{"compound": "TaAs", "space_group": "P63/mmc", "method": "r2SCAN", "magnetic moment [Bohr magnetons per atom]": 0.00}
{"compound": "Li2O2 (lithium peroxide)", "space_group": "P-62m", "method": "r2SCAN", "hole self-trapping energy [eV]": 0.84, "self-trapped hole (STH) level above E_v [eV]": 2.64}
{"compound": "Ba2SrTi2O7", "space_group": "P4/nmm", "method": "r2SCAN", "average volume per atom [Å^3/atom]": 13.8}
{"compound": "InSnBr4", "space_group": "C2/m", "method": "r2SCAN", "magnetic moment [Bohr magnetons per atom]": 0.00}
{"compound": "NaZr2B5", "space_group": "R-3m", "method": "r2SCAN+rVV10", "average volume per atom [Å^3/atom]": 11.7}
{"compound": "LaCu3Ga2Rh2O12", "space_group": "Pn-3", "method": "r2SCAN", "average volume per atom [Å^3/atom]": 10.1}
{"compound": "Cu4Mg7PtAl4Se16", "space_group": "P-4", "method": "r2SCAN", "bandgap calculated with spin–orbit coupling (SOC) [eV]": 0.11}
{"compound": "La3BiN", "space_group": "P63/mmc", "method": "r2SCAN+rVV10", "density [g/cm^3]": 8.02, "signed distance to the hull of all other phases (positive above) [meV per atom]": 19, "cohesive energy (E_coh) [eV atom⁻¹]": 5.20, "DOS(E_F) [per eV per atom]": 0.64}
{"compound": "HgTe", "space_group": "P3221", "method": "r2SCAN+rVV10", "theoretical VBM–CBM gap [eV]": 0.69, "lab value": "HgTe (F-43m): band gap 0 eV (a semimetal, at an unstated temperature)"}
{"compound": "Na3SnGe2P3", "space_group": "Cm", "system": "(111) face", "method": "r2SCAN", "remark": "may be polar", "specific surface energy [J m⁻²]": 0.59}
{"compound": "Zn6In5GaAs6Te6", "space_group": "Pmm2", "method": "r2SCAN+rVV10", "magnetic moment [Bohr magnetons per atom]": 0.00}
{"compound": "Zn4AlAsS4", "space_group": "I-4", "method": "r2SCAN", "formation energy [eV atom⁻¹]": -0.88}